crystal & space group & case & theory & theoretical band gap E$_g$ [eV] & experiment \\
\hline
marcasite-type FeSe$_2$ & - & +2.4% isotropic strain within the (100) plane & GW (G₀W₀@PBE) & 0.55 & unstrained FeSe2 (Pnnm): band gap 0.9 eV \\
In2GaP2As & I-4m2 & - & DFT (PBEsol) & 0.38 & - \\
BeZn2S2Se & P3m1 & +3% biaxial strain in the (0001) plane & DFT (LDA) & 1.78 & - \\
Mo3NbN4 & P4/mmm & - & r2SCAN+D3(BJ)-ATM & 0.00 & - \\
hexagonal close-packed Ag & - & -0.5% isotropic strain within the (0001) plane & DFT (PBEsol) & 0.00 & unstrained Ag (Fm-3m): band gap 0 eV (a metal, no gap) \\
CaO & - & - & hybrid DFT (HSE06) & 5.21 & band gap 6.9 eV (direct, from optical data) \\
cubic F$_2$Sr & Fm$\bar{3}$m, No. 225 & (110) plane strained biaxially by +1.5%, remaining dimensions unchanged & HSE06@PBE & 8.93 & - \\
GaZr$_2$ & I4/mcm, No. 140 & same cell size and shape as Zr$_2$Ni & DFT (PBEsol) & 0.00 & unstrained GaZr2 (C16, I4/mcm): band gap 0 eV (a metal, no gap) \\